First-principles data

* Ta4Ni2N (space group No. 227): DFT (r2SCAN) wavenumber shift per unit pressure of the highest-lying mode 3.6 cm-1/GPa, mode Grüneisen parameter of the highest-frequency phonon 1.53, γ_min for phonon modes with ω ≥ 50 cm-1 0.6, incompressibility 259 GPa
* CrSi2 (chromium disilicide) (space group No. 70): DFT (r2SCAN) wavenumber shift per unit pressure of the highest-lying mode 3.7 cm-1/GPa, mode Grüneisen parameter of the highest-frequency phonon 1.55, γ_min for phonon modes with ω ≥ 50 cm-1 1.25, incompressibility 215 GPa [lab value: CrSi2 (P6222): bulk modulus = 172 GPa (single crystal)]
* Bi3TeS2 (space group No. 164): r²SCAN+rVV10 wavenumber shift per unit pressure of the highest-lying mode 4.6 cm-1/GPa, mode Grüneisen parameter of the highest-frequency phonon 0.52, γ_min for phonon modes with ω ≥ 50 cm-1 -0.5, incompressibility 27 GPa
* B2 LaIn: DFT (r2SCAN) wavenumber shift per unit pressure of the highest-lying mode 4.1 cm-1/GPa, mode Grüneisen parameter of the highest-frequency phonon 2.10, γ_min for phonon modes with ω ≥ 50 cm-1 2.1, incompressibility 51 GPa
* NiCu3 (space group No. 65): DFT (r2SCAN) wavenumber shift per unit pressure of the highest-lying mode 3.6 cm-1/GPa, mode Grüneisen parameter of the highest-frequency phonon 2.34, γ_min for phonon modes with ω ≥ 50 cm-1 1.5, incompressibility 180 GPa
* Cu2BeGeSe4 (space group No. 121): DFT (r2SCAN) wavenumber shift per unit pressure of the highest-lying mode 11.6 cm-1/GPa, mode Grüneisen parameter of the highest-frequency phonon 1.68, γ_min for phonon modes with ω ≥ 50 cm-1 -0.8, incompressibility 72 GPa
* Fe2VSi (space group Fm-3m): DFT (r2SCAN) wavenumber shift per unit pressure of the highest-lying mode 3.2 cm-1/GPa, mode Grüneisen parameter of the highest-frequency phonon 1.88, γ_min for phonon modes with ω ≥ 50 cm-1 1.74, incompressibility 207 GPa
* MgTiIn2 (space group P4/mmm): DFT (r2SCAN) wavenumber shift per unit pressure of the highest-lying mode 5.9 cm-1/GPa, mode Grüneisen parameter of the highest-frequency phonon 1.70, γ_min for phonon modes with ω ≥ 50 cm-1 1.6, incompressibility 73 GPa
* Ga (elemental gallium) (space group No. 63): DFT (r2SCAN) wavenumber shift per unit pressure of the highest-lying mode 5.8 cm-1/GPa, mode Grüneisen parameter of the highest-frequency phonon 1.89, γ_min for phonon modes with ω ≥ 50 cm-1 1.89, incompressibility 61 GPa [lab value: Ga (α, Cmce): bulk modulus = 56.9 GPa]
* Cr3IrN (space group Pm-3m): DFT (r2SCAN) (remark: In frozen waves, with the same functional and other k-points, the mode nearest to the one at 153 cm⁻¹ lies at 164, so that frequency is doubtful) wavenumber shift per unit pressure of the highest-lying mode 6.0 cm-1/GPa, mode Grüneisen parameter of the highest-frequency phonon 1.85, γ_min for phonon modes with ω ≥ 50 cm-1 1.38, incompressibility 197 GPa
* La4CuO7 (space group C2/m): DFT (r2SCAN) wavenumber shift per unit pressure of the highest-lying mode 4.3 cm-1/GPa, mode Grüneisen parameter of the highest-frequency phonon 1.01, γ_min for phonon modes with ω ≥ 50 cm-1 0.89, incompressibility 123 GPa
* RuB2 (space group Pmmn): DFT (r2SCAN) wavenumber shift per unit pressure of the highest-lying mode 4.0 cm-1/GPa, mode Grüneisen parameter of the highest-frequency phonon 1.41, γ_min for phonon modes with ω ≥ 50 cm-1 0.99, incompressibility 293 GPa [lab value: bulk modulus = 281 GPa (X-ray diffraction under pressure)]
* hexagonal GeSb4Te7 (space group P-3m1): r²SCAN+rVV10 wavenumber shift per unit pressure of the highest-lying mode 2.3 cm-1/GPa, mode Grüneisen parameter of the highest-frequency phonon 0.40, γ_min for phonon modes with ω ≥ 50 cm-1 0.1, incompressibility 31 GPa
* MnSnF6 (space group R-3): r²SCAN+U wavenumber shift per unit pressure of the highest-lying mode -2.9 cm-1/GPa, mode Grüneisen parameter of the highest-frequency phonon -0.06, γ_min for phonon modes with ω ≥ 50 cm-1 -0.3, incompressibility 12 GPa
* Pd2Se3 (space group No. 63): r²SCAN+rVV10 wavenumber shift per unit pressure of the highest-lying mode 1.6 cm-1/GPa, mode Grüneisen parameter of the highest-frequency phonon 0.18, γ_min for phonon modes with ω ≥ 50 cm-1 -0.5, incompressibility 29 GPa
* Ruddlesden-Popper Sr3Fe2O6 (space group I4/mmm): r²SCAN+U wavenumber shift per unit pressure of the highest-lying mode 4.1 cm-1/GPa, mode Grüneisen parameter of the highest-frequency phonon 0.77, γ_min for phonon modes with ω ≥ 50 cm-1 0.54, incompressibility 121 GPa